Calculated properties

compound	space group	system	method	average volume per atom [Å³/atom]	measured
PtCs2S2	#71	-	GGA-PBE	30	-
MoCoSr2O6	#225	-	r2SCAN+U	12	-
MnAs2	#140	-	r²SCAN	16	-
NbTa2S6	#156	-	r2SCAN+rVV10	20	-
NiK2P2	#63	-	r²SCAN	24	volume 24.76 Å³/atom (diffraction)
Fe4ZrP2	#136	no spin	r²SCAN	12	-
V3Li5O8	#1	-	r2SCAN+U	9	-
In2PtBa	#63	-	r²SCAN	27	-
Li7N2F	R3m	-	HSE	10	-
Co3YSi	#99	-	r²SCAN	15	-
BiHf3N	#63	no spin	r²SCAN	19	-
MnF3	#152	-	r2SCAN+U	13	MnF3 (C2/c): volume 12.55 Å³/atom (diffraction)
KCuSe	P63/mmc	-	HSE	25	volume 24.06 Å³/atom (diffraction)
Cr4O11	#12	-	r2SCAN+U	15	-
AlSI	P2/c	-	r²SCAN	36	-
Na3LaI6	R3	-	r²SCAN	41	-